First-principles data

Task: estimate the r²SCAN result for NaAlGeO4 (Pmc21).
Answer: total magnetic moment per atom 0.00 μ_B/atom

Task: estimate the r²SCAN result for Ni2TeI (P4mm, tetragonal) (remark: the magnetic order is undecided).
Answer: maximum on-site magnetic moment 0.65 μB, saturation magnetic polarisation Js 0.00 T, magnitude of the spin polarisation of the Fermi-level density of states 0.0 % and energy of the lowest non-ferromagnetic order relative to the ferromagnetic state -3 meV per magnetic atom

Task: estimate the r2SCANh result for Sc3AlO6 (Ia-3).
Answer: total magnetic moment per atom 0.00 μ_B/atom

Q: What does r²SCAN give for the vanadium manganese cobalt boride V2MnCoB4 (Pmm2, orthorhombic)?
A: The volume per atom is 8.7 A^3/atom.

Q: What does r²SCAN give for the chromium boride CrB4 (Immm, orthorhombic)?
A: The D_calc is 4.30 g/cm3, the energy above the lowest-energy combination of other phases is 9 meV per atom, the cohesion energy is 5.91 eV atom⁻¹ and the electronic density of states at the Fermi level N(EF) is 0.08 per eV per atom.
In experiments on CrB4 (orthorhombic, Pnnm), the density is 4.25 g/cm³.

Q: What does r²SCAN give for intermetallic Lu2Zr3Ga4 (Cmcm, orthorhombic)?
A: The E_form is -0.56 eV atom⁻¹.

Q: What does r2SCAN+rVV10 give for the sodium lithium tungsten chloride NaLiWCl6 (Pmmm, orthorhombic)?
A: The E_form is -1.35 eV atom⁻¹.

Task: estimate the PBE linear response result for the vanadium manganese nickel antimonide VMnNi2Sb2 (P-4m2, tetragonal) (transition: Curie).
Answer: Weiss temperature from linear-response exchange parameters 554 K and linear-response magnon bandwidth W 403 meV

Task: estimate the HSE result for B2O3 (C2/c, monoclinic).
Answer: calculated minimum vertical gap between the valence and conduction bands 7.66 eV

Q: What does GGA-PBE give for Y2NCl3 (C2/m, monoclinic)?
A: The total magnetic moment per atom is 0.00 μ_B/atom.

Task: estimate the r2SCAN+rVV10 result for NaOH·2H2O (I4mm).
Answer: total magnetic moment per atom 0.00 μ_B/atom

Task: estimate the r²SCAN result for AgFeS2 (Pmc21).
Answer: volume per atom 20.8 A^3/atom
Experiment gives AgFeS2 (I-42d) a volume of 20.04 Å³/atom (diffraction).